Computed values

Cd4Sn2SiGeO12 (R-3)
functional: MACE-MPA-0 (machine-learned potential)
shear modulus (Hill average): 79.15 GPa
Young's modulus (Hill average): 205.9 GPa
Poisson's ratio (Hill average): 0.301
longitudinal speed of sound in a polycrystal: 6.228 km/s
transverse speed of sound in a polycrystal: 3.322 km/s
elastic Debye temperature: 491.8 K

Li3P (P6/mmm)
functional: PBE
bulk modulus: 29 GPa
experiment: Li3P (hexagonal Na3As-type, P63/mmc): bulk modulus = 30 GPa (powder, 300 K, XRD pressure-volume data)

Sc5PtSb3 (P6_3/mcm)
functional: MACE-MPA-0 (machine-learned potential)
formation energy: -0.93 eV/atom

Pt2Si3 (P6_3/mmc)
functional: r2SCAN
formation energy: -0.54 eV/atom

Mo3FeN4 (P2/m), -3% uniaxial strain along [010]
functional: PBE
net magnetic moment: 0.36 μB/atom

Mg3S2Se (P31m)
functional: LDA
mean electron effective mass: 0.22 m_e

LaFe2TiO6 (P3m1)
functional: LDA+U
net magnetic moment: 0.90 μB/atom

Sn7Si (P3m1), +0.75% biaxial strain in the (10-10) plane
functional: r2SCAN
lattice constant c: 15.01 Å
density: 5.307 g/cm³
mean distance to the nearest neighbour: 2.752 Å
shortest distance from Sn to its first shell of neighbours: 2.615 Å
longest distance from Sn to its first shell of neighbours: 2.877 Å
strain normal to the (10-10) plane: -0.421 %

TiVC2 (P4/mmm)
functional: PBE
formation energy: -0.69 eV/atom

Ge2SbGaTe5 (P3m1)
functional: rev-vdW-DF2
lattice constant a: 4.196 Å
lattice constant c: 16.71 Å
density: 6.352 g/cm³
mean distance to the nearest neighbour: 2.927 Å
shortest distance from Sb to its first shell of neighbours: 3.002 Å
longest distance from Sb to its first shell of neighbours: 3.188 Å

LaPt3B (P6/mmm), (0001) biaxial strain, ε = +1.6%
functional: MACE-MPA-0 (machine-learned potential)
volume: 17.4 Å³/atom

SnSiO4 (Cmmm)
functional: PBEsol
volume: 10.0 Å³/atom

Si3P4 (P6_3/m)
functional: PBE
volume: 21.9 Å³/atom

HfZr2TaTe8 (P2/m)
functional: r2SCAN
density of states within about 0.4 eV of the Fermi level: 0.374 states/eV per atom

α-alane (AlH3), (10-10) biaxial strain, ε = -1.5%
functional: PBEsol
lowest optical phonon at the zone centre (negative if imaginary): 288.0 cm⁻¹
mean electronic relative permittivity: 5.133
long-wavelength refractive index (mean over directions): 2.265

Li4CSe6O (P31m), on the lattice of Li4CS6O
functional: PBE+D4
remark: doubtful
density of states within about 0.4 eV of the Fermi level: 0.280 states/eV per atom

PdNiGe2 (Pmn21)
functional: rSCAN
density of states within about 0.2 eV of the Fermi level: 0.290 states/eV per atom

NbVO4 (Cmmm)
functional: PBE
formation energy: -2.51 eV/atom

Cs2SiF6 (Fm-3m), lattice fixed to that of Cs2GeF6
functional: r2SCAN+D3(BJ)
mean electron effective mass: 0.52 m_e

HfTi3Ge2Si6 (P2), P = 12 GPa
functional: PBE
density of states within about 0.4 eV of the Fermi level: 0.336 states/eV per atom

TiNb2TaSi4 (Pmm2), uniaxially strained by -1% along [100]
functional: PBE
density of states within about 0.2 eV of the Fermi level: 0.441 states/eV per atom

ordered NiSi0.5Ge0.5 (Pmc2_1)
functional: SevenNet-0 (machine-learned potential)
volume: 12.9 Å³/atom

Ca2PbSnF8 (P4mm)
functional: PBE+D3(BJ)
formation energy: -3.02 eV/atom

β-AgMgSb (P4/nmm)
functional: PBE
elastic constant C33: 79.43 GPa
elastic constant C44: 12.83 GPa
Poisson's ratio (Hill average): 0.364
longitudinal speed of sound in a polycrystal: 3.371 km/s
transverse speed of sound in a polycrystal: 1.558 km/s
elastic Debye temperature: 184.2 K
experiment: AgMgSb (I-4c2): longitudinal speed of sound = 3.36 km/s, transverse speed of sound = 1.715 km/s